Task: estimate the DFT-PBEsol result for Mg4CdO5 (Immm) (at 2 GPa).
Answer: conduction-band effective mass 0.32 m₀

Q: What does DFT-PBEsol give for FeNiB (Ima2) (+1.2% [010] uniaxial strain)?
A: The average DOS within approximately ±0.2 eV of the Fermi level is 0.798 states/eV per atom, the spin polarisation of the electronic states near the Fermi level is -34.07 %, the maximum atom-resolved spin moment is 1.841 μB, the strain energy per atom is 1.217 meV atom⁻¹ and the uniaxial normal stress (compression negative) is 3.603 GPa.

Task: estimate the PBE+D3(BJ) result for TiSn2S4Se2 (P-3m1) (+0.8% biaxial strain in the (0001) plane).
Answer: atomic volume 22.4 Å³ per atom

Task: estimate the PBE+U result for Cu2FeF4 (P4122).
Answer: ΔH_f -1.74 eV atom⁻¹

Q: What does DFT-HSE06 give for zinc blende GaP?
A: The computed minimum vertical band gap is 3.151 eV.
As measured, it has a smallest direct gap of 2.78 eV (E0 end point of the alloy series).

Q: What does DFT-HSE06 give for Zn3SSe2 (P4/nmm)?
A: The computed electronic band gap is 2.79 eV.

Q: What does HSE06@PBE give for Sr2AlNbO6 (P4/mmm)?
A: The computed electronic band gap is 2.51 eV.

Task: estimate the DFT-PBE result for InGa3Al2P6 (P-4m2).
Answer: computed minimum vertical band gap 1.469 eV

Task: estimate the PBE+D4 result for BiS3 (R3m).
Answer: atomic volume 24.1 Å³ per atom

Q: What does DFT-PBEsol give for LaLuAl2O6 (I-42m) (biaxially strained by +1% in the (001) plane)?
A: The a-axis lattice constant is 5.282 Å, the lattice parameter c is 7.451 Å, the D_calc is 7.409 g/cc, the mean NN distance is 1.985 Å, the shortest Lu nearest-neighbour distance is 2.257 Å and the maximum first-shell Lu–neighbour separation r_max is 2.257 Å.

Q: What does vdW-DF-C09 give for NbPI (P-6m2) (remark: doubtful: it includes the strain energy of another functional's geometry)?
A: The ΔH_f is -0.44 eV atom⁻¹.

Q: What does PET-OMat-S (machine-learned potential) give for CoSnO3 (R-3) (remark: not the ground state)?
A: The atomic volume is 11.8 Å³ per atom.

Task: estimate the DFT-r2SCAN result for ordered Hf0.5Ti0.5Si (Pmc21) (remark: doubtful).
Answer: density of states at the Fermi level 0.233 states/eV per atom

Q: What does DFT (LDA) give for B2PSb (R3m) (at 8 GPa)?
A: The atomic volume is 13.8 Å³ per atom.

Q: What does DFT-PBEsol give for ordered Sc0.6In0.4N (C2/m) (+0.5% [001] uniaxial strain)?
A: The computed minimum vertical band gap is 1.313 eV.

Task: estimate the DFT-PBE result for NbMoPt2 (Pm).
Answer: average DOS within approximately ±0.2 eV of the Fermi level 0.897 states/eV per atom

Task: estimate the DFT-PBEsol result for ordered Ti0.5Zr0.5O2 (R-3m) (at 6 GPa).
Answer: hole effective mass (harmonic mean over directions) 0.637 m₀

Task: estimate the DFT-PBE result for Sr2Fe3Au6 (R-3c).
Answer: a-axis lattice constant 8.459 Å and lattice parameter c 21.74 Å

Q: What does PET-OMat-S (machine-learned potential) give for ordered PdGe0.5Si0.5 (P21/m)?
A: The ΔH_f is -0.49 eV atom⁻¹.

Q: What does DFT-PBEsol give for ScTaO4 (Cmc21)?
A: The atomic volume is 12.7 Å³ per atom.

Q: What does PBE+D3(BJ) give for MoSeTe (P63mc) (biaxially strained by -1% in the (0001) plane)?
A: The a-axis lattice constant is 3.352 Å, the lattice parameter c is 13.23 Å, the D_calc is 7.806 g/cc, the mean NN distance is 2.590 Å, the shortest Te nearest-neighbour distance is 2.707 Å and the maximum first-shell Te–neighbour separation r_max is 2.707 Å.

Q: What does DFT-PBE give for Fe7Ni (P4/mmm) (+3% shear deformation between [110] and [001])?
A: The magnetization M is 2.22 μ_B/atom.

Task: estimate the MACE-MPA-0 (machine-learned potential) result for TlSbHf2O6 (Amm2).
Answer: wavenumber of the lowest-lying optical phonon at the Brillouin zone centre (negative if imaginary) -53.46 cm-1

Q: What does PBEsol+D3(BJ) give for CsLiSnN2 (P-4m2) (biaxially strained by +1% in the (001) plane)?
A: The conduction-band effective mass is 0.21 m₀.

Q: What does rev-vdW-DF2 give for ordered GeS0.25Se0.75 (Pm)?
A: The conduction-band effective mass is 0.25 m₀.

Q: What does PBEsol+D3(BJ) give for In2GaAlO6 (P-6m2) (uniaxial strain ∥ [0001]: +1.6%, transverse dimensions constant) (remark: doubtful)?
A: The hole effective mass (harmonic mean over directions) is 1.924 m₀.

Task: estimate the LAK result for Sc4Os2InAl (Pmmm).
Answer: average DOS within approximately ±0.2 eV of the Fermi level 0.283 states/eV per atom

Q: What does DFT-PBEsol give for ordered Ga0.75Al0.25N (C2/m) (remark: doubtful)?
A: The hole effective mass (harmonic mean over directions) is 0.783 m₀.

Q: What does PW91 give for B2 TiRu (Pm-3m) (remark: without LO-TO splitting)?
A: The highest phonon wavenumber at q = 0 (without LO–TO splitting) is 218 cm-1.

Q: What does r2SCAN+rVV10 give for ScTaCl8 (P2)?
A: The computed electronic band gap is 2.32 eV.

Q: What does DFT-PBEsol give for KLiNb2Se4 (P-3m1) (+2% [11-20] uniaxial strain)?
A: The computed electronic band gap is 0.61 eV.

Task: estimate the TPSS result for ordered Sn0.2Ge0.4Si0.4 (Cm) (remark: doubtful: the gap is so narrow that the bands may be inverted).
Answer: conduction-band effective mass 0.20 m₀